When Sb_Se (site 3 of 3) in ordered In0.25Ga0.75Te0.25Se0.75 (space group No. 156) (1 out of 12) is calculated with r²SCAN (remark: doubtful), the net spin magnetic moment per cell is 0.493 Bohr magnetons and the maximum local spin moment is 0.042 Bohr magnetons.
When a (010) slab of MnP-type PdGe (space group No. 62) (film 7.1 angstroms in thickness) is calculated with GGA-PBEsol, the nearest-neighbor distance averaged over all atoms is 2.455 angstrom, the film thickness (nucleus to nucleus) is 5.257 angstrom and the smallest interatomic separation is 2.433 angstrom.
We ran GGA-PBE on ScAlO3 (space group No. 161) and found that its θ_D from the mean sound velocity is 763.9 K.
When LiRhAl2 (space group No. 139) (biaxially strained by +2% in the (001) plane) is calculated with r²SCAN, the average DOS within approximately ±0.4 eV of the Fermi level is 0.358 states/eV per atom.
When a (010) slab of Ga2AlP3 (space group No. 44) (film 17.5 angstroms in thickness) is calculated with PBE+D3(BJ), the EA is 4.34 eV.
We ran GGA-PBEsol on Si2CO6 (space group No. 21) (remark: doubtful: the cell and its end members may not have kept one structure) and found that its mixing energy relative to SiO2 and CO2 in the P6222 structure is -9.676 meV atom⁻¹.
When a (11-20) slab of Zn3GeO4 (space group No. 160) (film 6.8 angstroms in thickness) is calculated with GGA-PBE, the EA is 4.48 eV.
We ran GGA-PBEsol on As_O (site 1 of 4) in Sr3CuFe2O6 (space group No. 47) (16.7% As substitution) and found that its a is 3.404 angstrom, its cell length b is 3.898 angstrom, its length of lattice vector c is 13.75 angstrom, its average bond length at the dopant site (2 nearest neighbors) is 2.255 angstrom and its change in cell volume per atom is 15.40 %.
When Lu_Sc in ScCd3 (space group No. 194) (1 out of 6) is calculated with GGA-PBEsol, the substitution energy E_sub is 0.10 eV.
When C (space group No. 148) is calculated with GLLB-SC, the calculated direct gap E_g,dir is 5.870 eV. As measured, C (Fd-3m) has a smallest direct gap of 7.3 eV (ultraviolet reflectance with Kramers-Kronig analysis).
When Hf_Mn in MnNbO4 (space group No. 65) (1 out of 4) is calculated with GGA-PBE (remark: not the ground state), the net spin magnetic moment per cell is 13 Bohr magnetons and the maximum local spin moment is 3.908 Bohr magnetons.
When InAlPAs (space group R3m) is calculated with PBE+D3(BJ), the calculated energy gap is 0.60 eV.